DFT (r2SCAN) gives NiTeSe [Pmn2$_{1}$] a V/N of 20 Å³/atom.
Experiment gives unstrained LaGaO3 (Pnma) a band gap of 4.4 eV. DD-RSH-CAM gives rhombohedral LaGaO$_{3}$ [R$\bar{3}$c] (ε = -3% along [0001], all other strain components zero) a calculated electronic band gap of 6.8 eV.
PET-OMat-S+D3(BJ) (machine-learned potential) predicts that RbKBr2 [Fm-3m] has a V/N of 33 Å³/atom.
DFT (LDA) gives Zr$_{4}$AuSnC$_{2}$ [P$\bar{6}$m2] (remark: doubtful: it includes the strain energy of another functional's geometry) a formation energy per atom of -0.8 eV atom⁻¹.
DFT-PBEsol gives YAgGa$_{2}$Al [F222] a V/N of 19 Å³/atom.
PET-OMat-S (machine-learned potential) predicts that CaNiAuSi$_{2}$ [I$\bar{4}$m2] has a V/N of 17 Å³/atom.
r2SCAN+SOC predicts that Sr$_{2}$Mo$_{4}$SiGe$_{3}$C$_{2}$ [I4mm] has a mean density of states in a window of roughly ±0.4 eV centred on E$_{F}$ of 0.441 states/eV per atom and an energy of mixing ΔE$_{mix}$ (reference states: SrMo$_{2}$Si$_{2}$C and SrMo$_{2}$Ge$_{2}$C, both in space group P4/mmm) of -1.018 meV atom⁻¹.
DFT-PBEsol gives MgBeZn2O4 [P3m1] a formation energy per atom of -2.0 eV atom⁻¹.
r2SCAN+D3(BJ) predicts that double perovskite MgLa$_{2}$GeO$_{6}$ (+3% strain applied along the [11$\bar{2}$0] axis) (remark: without LO-TO splitting) has an ω$_{max}$(Γ) of 719 cm⁻¹.
DFT (r2SCAN) predicts that Ca$_{2}$MgBiAs [Cmc2$_{1}$] has a calculated electronic band gap of 0.9 eV.
hybrid DFT (HSE06) predicts that Pt$_{2}$CuAs [Fm$\bar{3}$m] has a lowest ω$_{opt}$(Γ) (< 0 if imaginary) of 94.16 cm⁻¹.
DFT (r2SCAN) predicts that CsRbLiInH6 [P3m1] (-1.6% biaxial strain in the (0001) plane) has a lowest ω$_{opt}$(Γ) (< 0 if imaginary) of 47.07 cm⁻¹, an orientationally averaged electronic relative permittivity ε$_{r}$,∞ of 3.351, a n$_{avg}$ (long-wavelength limit, mean over directions) of 1.831 and an optical anisotropy Δn (n$_{e}$ − n$_{o}$) of 0.061.